Computed values

formula; space group; system; method; atomic volume [Å^3/atom]; lab value
Mg2ZrPbO6; R3, #146; -; TPSS; 12.0; -
YNiSi; I41md; -; GGA-PBEsol; 17.6; -
Mg2ZrCu; P4/mmm, #123; -; GGA-PBEsol; 18.3; -
NbPt2SSe5; P3m1, #156; at 3 GPa; r2SCAN+D3(BJ); 19.9; -
ScNiCuAl; P-3m1, #164; -; SevenNet-0 (machine-learned potential); 15.0; -
Mo4SiC2P; P-6m2; -; PET-OMat-S (machine-learned potential); 12.7; -
Zr2Ta2C3; C2/m, #12; at 1.5 GPa; r²SCAN; 13.6; -
LaNa2BiS4; P-1, #2; -1% uniaxial strain along [001]; r²SCAN; 24.5; -
CdHgSeTe; P4/nmm, #129; -; PET-MAD-S 1.6 (machine-learned potential); 26.1; -
Lu4CO3; Cmmm, #65; -1.5% biaxial strain in the (001) plane; MACE-MPA-0 (machine-learned potential); 13.1; -
C4H8N2O3; P21; -; rVV10; 8.0; volume = 8.03 Å³/atom (90 K, diffraction)
Sc4PdPt3; R-3m, #166; -; MACE-MPA-0 (machine-learned potential); 17.9; -
Pd5PbP; P4/mmm, #123; -; LAK; 17.4; -
Hf2CN4; P-3m1, #164; +2% biaxial strain in the (0001) plane; r²SCAN; 12.6; -
CrIrPd6; P4/mmm; -; PET-OMat-S (machine-learned potential); 14.8; -
Mg3Hg2SeTe4; R3m, #160; -; r²SCAN; 32.9; -
β-indium monoselenide; -; -; optPBE-vdW; 31.6; -
Si4CSn3; Pmm2; +1% biaxial strain in the (001) plane; GGA-PBEsol; 21.8; -
Ni8Zn5HgGe2; Cmmm, #65; +2.4% biaxial strain in the (001) plane; GGA-PBEsol; 12.3; -
Sc2Rh4SnGe; P4/nmm, #129; -; HSE; 15.5; -
Mg2HfAl; P4/mmm, #123; -; r²SCAN; 19.5; -
K2BaTa2O7; I4/mmm, #139; -; r²SCAN; 14.7; -
SbB7P6As2; P3m1, #156; -; GGA-PBEsol; 13.4; -
WRuIr2O8; Cmm2, #35; +2% uniaxial strain along [100]; PET-MAD-S 1.6 (machine-learned potential); 11.0; -
Cr5Ir; P4/mmm; at 4 GPa; MACE-MPA-0 (machine-learned potential); 12.2; -
A15 V3Co; -; -1% uniaxial strain along [001]; r2SCAN+rVV10; 12.1; -
Ir6Zn3Al2Ga; Cmmm, #65; -; GGA-PBEsol; 13.4; -
Nb6AlSb; Pm-3, #200; -; GGA-PBEsol; 17.5; -
PtTa2S4Se2; C2/m, #12; -1.2% uniaxial strain along [010]; rev-vdW-DF2; 20.0; -
Nb2W2S7Se; P3m1, #156; -; r2SCAN+D3(BJ); 19.0; -
V5C3P2; R-3m; -; r²SCAN; 10.6; -
Pt2AuCu2Pd3; C2/m; +2.4% uniaxial strain along [010]; SevenNet-l3i5 (machine-learned potential); 15.1; -